Calculated properties

1. BiSbSeTe2 (P2_1/m, monoclinic), two-dimensional (2D) nanosheet, layer count 2: PBE+D3 theoretical minimum direct band gap 0.573 eV
2. MoSTe, P substituting for S in a sheet, 8.33% P: DFT (PBEsol) (remark: doubtful) electron affinity (EA) 4.2 eV
3. AlSiSr (P-6m2, hexagonal): DFT (PBEsol) electronic density of states near the Fermi level (within about 0.4 eV) 0.391 states/eV per atom
4. HfOS (P2_13, cubic), neutral vacancy on the O sublattice, 24-atom supercell: revPBE theoretical largest spacing between adjacent energy levels near the Fermi level 1.301 eV, theoretical gap between the highest occupied and lowest unoccupied levels 1.190 eV
5. 1T-S2Ta, two-dimensional (2D) nanosheet, layer count 4: SCAN electronic density of states near the Fermi level (within about 0.2 eV) 0.470 states/eV per atom
6. beta-AlGaO3 (C2/m, monoclinic), (100) surface, film 17.7 angstroms in thickness: DFT (PBE) theoretical band gap 3.0 eV [experimental value: AlGaO3 (alloy, R-3c): band gap = 6.45 eV (film, XPS energy-loss onset)]
7. CdLi (Fd-3m, cubic), (001) surface, film 11.3 angstroms in thickness: BLYP WF 3.0 eV
8. GaInSSe (P3m1, trigonal), two-dimensional (2D) nanosheet, layer count 3: HSE06@PBE (remark: doubtful) valence band maximum below the vacuum level 6.1 eV